In experiments on unstrained GaAs (F-43m), the volume is 22.59 Å³/atom (diffraction). According to PBEsol, zinc blende GaAs [F-43m] (+3.6% strain applied along the [111] axis) has a volume of 23.2 Å³/atom.
At the LDA level, Ca3BSbO3 [P63/mmc] shows a volume of 17.4 Å³/atom.
According to PET-MAD-S 1.6 (machine-learned potential), tetragonal Li2RaGeSe4 [I-42m] has a volume of 27.4 Å³/atom.
According to r²SCAN+SOC, orthorhombic BeHg3Te2S2 [Cmm2] has a volume of 26.9 Å³/atom.
At the HSE06 level, tetragonal SrNaN [I4mm] shows a volume of 17.4 Å³/atom.
According to HSE06, monoclinic Na2HgSnSSe3 [Cm] has a volume of 29.9 Å³/atom.
According to LDA, orthorhombic SnGe5Si2 [Cmm2] has a volume of 22.5 Å³/atom.
At the LDA level, Ga3AlAsSb2P [Pm] shows a volume of 24.2 Å³/atom.
According to r²SCAN+rVV10, NaHgTe [C2/m] has a volume of 31.4 Å³/atom.
Experiment gives Sb2SeTe2 (R-3m) at ambient pressure a volume of 30.32 Å³/atom (302 K, diffraction). According to r²SCAN+D3(BJ), tetradymite-type Sb2SeTe2 [R-3m] (under 4 GPa) has a volume of 28.2 Å³/atom.
At the PBEsol level, In2CF2 [P-3m1] shows a volume of 13.1 Å³/atom.
At the HSE12 level, tetragonal TiIrRhIn [I-4m2] shows a volume of 15.4 Å³/atom.
According to PBEsol, Cs4Na2Li2TeSe3 [Fmm2] (at 3 GPa) has a volume of 28.5 Å³/atom.
At the PBEsol level, tetragonal HfAgCu [I4mm] shows a volume of 16.3 Å³/atom.
At the PBEsol level, tetragonal Ag5InGe [P4/mmm] shows a volume of 18.2 Å³/atom.
At the r2SCAN level, cubic ZrMoZn4 [F-43m] (+1% isotropic strain within the (111) plane) shows a volume of 15.1 Å³/atom.